Computed values

Crystal	Symmetry	System	Theory	Remark	Result	experimental value
Al₂GaBP₄	Cm	-	HSE06@PBE	-	calculated band-gap energy 0.96 eV	-
Fe2PbGeI2	-	sheet	PBEsol	-	electronic DOS in a window of about ±0.2 eV centered on the Fermi energy 0.803 states/eV per atom; spin polarization near the Fermi level -58.38 %; maximum spin magnetic moment on a single atom 2.726 μB	-
Sc5AlN6	R32	-	WC	-	average electron effective mass 0.44 m_0	-
Al₄Ga₂NP₅	P3m1	-	PET-OMAD-S (machine-learned potential)	without LO-TO splitting	highest Γ-point phonon frequency 694 cm^-1	-
ordered W₀.₅Mo₀.₅Te₂	-	two-dimensional structure, +2% biaxial strain in its plane	PBE0@PBE	-	calculated band-gap energy 2.16 eV	-
HgCd₂F₆	P3̄m1	+3% biaxial strain in the (0001) plane	PBEsol	doubtful	hole effective mass (harmonic mean over directions) 7.810 m_0	-
Ni₃LuSr₂O₈	P4/mmm	-	PBE+U	-	maximum spin magnetic moment on a single atom 1.550 μB	-
Ti₆TaZrSi₈	Pmm2	at 12 GPa	PBEsol	-	mean atomic volume 13.7 Å³/atom	-
Bi₂HfSrSb₂	Aem2	+3% biaxial strain in the (100) plane	PBEsol	-	distance from strontium to the furthest atom in its first coordination sphere 3.538 angstrom; strain perpendicular to the (100) plane -2.851 %	-
inverse perovskite AlSc₃N	-	-	PBE	-	ΔH_f -1.08 eV atom⁻¹	-
Mg2PBr	R3m	-2% biaxial strain in the (11-20) plane	PBE	-	calculated band-gap energy 0.34 eV	-
SnSi5C6	Cm	+1.5% uniaxial strain along [001]	PBE	-	calculated band-gap energy 1.87 eV	-
AlFe₂B₂ MAB phase	-	-0.5% biaxial strain in the (100) plane	PBE	-	unit-cell parameter a 2.924 angstrom; b 10.97 angstrom; lattice parameter c 2.838 angstrom; density ρ 5.850 g/cm3; mean distance to the closest neighbouring atom 2.008 angstrom; distance from aluminum to the closest atom in its first coordination shell 2.263 angstrom	AlFe2B2 (Cmmm): a = 2.925, b = 11.033, c = 2.868 Å (neutron powder diffraction, on the paper's own axes)
L12 PtNi3	Pm-3m	-	SevenNet-0 (machine-learned potential)	without LO-TO splitting	highest Γ-point phonon frequency 231 cm^-1	-
Pt₃Ge	C2/m	at 6 GPa	PBEsol	-	distance from germanium to the furthest atom in its first coordination sphere 2.568 angstrom; volume change -2.381 %	-
Mg₃O₂Se	P3̄m1	on the lattice of Mg3O2S	SevenNet-0 (machine-learned potential)	-	arithmetic mean of the Voigt and Reuss shear moduli 68.47 GPa; VRH Young's modulus 177.9 GPa; c11 221.1 GPa; c12 116.4 GPa; c13 96.81 GPa; c33 265.0 GPa	-